## monazite LaPO4
vdW-DF-cx results
lattice constant a: 6.482 Å
b lattice parameter: 7.068 Å
lattice parameter c: 8.270 Å
β: 126.52 deg
experiment: a = 6.839, b = 7.075, c = 6.508 Å (monazite, P21/n setting, powder XRD, on the paper's own axes)

## YNiC2 (Amm2, orthorhombic)
vdW-DF-cx results
longitudinal elastic wave velocity: 7.18 km s⁻¹
shear wave velocity: 4.18 km s⁻¹
Debye temperature θD: 600 K
experiment: YNiC2 (Cm): Debye temperature 620 K (polycrystal, calorimetric, relaxation calorimetry)

## PrPt (Pnma)
HSE06+D3 results
atomic volume: 23 Å3/atom

## α-SnSe (Pnma, orthorhombic)
SCAN results
lattice constant a: 11.570 Å
b lattice parameter: 4.106 Å
lattice parameter c: 4.698 Å
experiment: a = 11.507, b = 4.155, c = 4.447 Å (orthorhombic GeSe-type, Pnma setting, powder diffraction, on the paper's own axes)

## Cs2Hg6S7 (P42nm, tetragonal)
HSE06, corrected for spin-orbit coupling results
calculated E_gap: 1.4 eV
experiment: band gap 1.63 eV (single crystal, direct, undoped)

## TbMnO3 (Pnma)
r²SCAN+rVV10 results
remark: 4f moments left out
local spin moment on Mn: 3.23 μB
experiment: ordered moment 3.9 μB (single crystal, for Mn, 15 K, neutron diffraction)

## TiRh (P4/mmm, tetragonal)
r²SCAN results
heat of formation: -0.8 eV atom⁻¹
experiment: TiRh (phase not stated): formation enthalpy -143 kJ/mol (calorimetry at 1400 K, high-temperature mixing calorimetry)

## scheelite-type SrMoO4 (I41/a, tetragonal)
PBE+U results
heat of formation: -2.6 eV atom⁻¹
experiment: formation enthalpy -370 kcal/mol (298 K)

## cubic Laves phase NbCr2
optB86b-vdW results
lattice constant a: 6.902 Å
experiment: a = 6.95 Å (MgCu2 type)

## alpha-PdSn2
r²SCAN+D3 results
heat of formation: -0.4 eV atom⁻¹
experiment: formation enthalpy -150 kJ/mol (at 300 K, by direct drop calorimetry)

## sanmartinite (ZnWO4)
B3LYP results
calculated E_gap: 4.7 eV

## 1T-FeI2
BLYP results
remark: it relaxed far from the starting structure
lattice constant a: 4.165 Å
lattice parameter c: 11.446 Å
experiment: a = 4.04, c = 6.75 Å (CdI2 type)

## SrAuSi3 (I4mm, tetragonal)
AM05 results
longitudinal elastic wave velocity: 4.87 km s⁻¹
shear wave velocity: 2.65 km s⁻¹
Debye temperature θD: 329 K
experiment: Debye temperature 410 K (polycrystal, calorimetric, low-temperature specific heat)

## SbF3 (Ama2, orthorhombic)
DFT-LDA results
atomic volume: 14 Å3/atom
experiment: volume 16.76 Å³/atom (diffraction)

## BN (F-43m)
HSE06+D3 results
maximum Gamma-point phonon wavenumber with the LO-TO correction: 1348 cm-1
LO phonon frequency at Γ: 1348 cm-1
experiment: zone-centre LO phonon 1304 cm⁻¹ (cubic, polycrystal, 300 K, Raman)

## Cr2(SO4)3 (R-3, rhombohedral)
HSE results
lattice constant a: 8.192 Å
lattice parameter c: 22.052 Å
experiment: a = 8.132, c = 21.943 Å (hexagonal)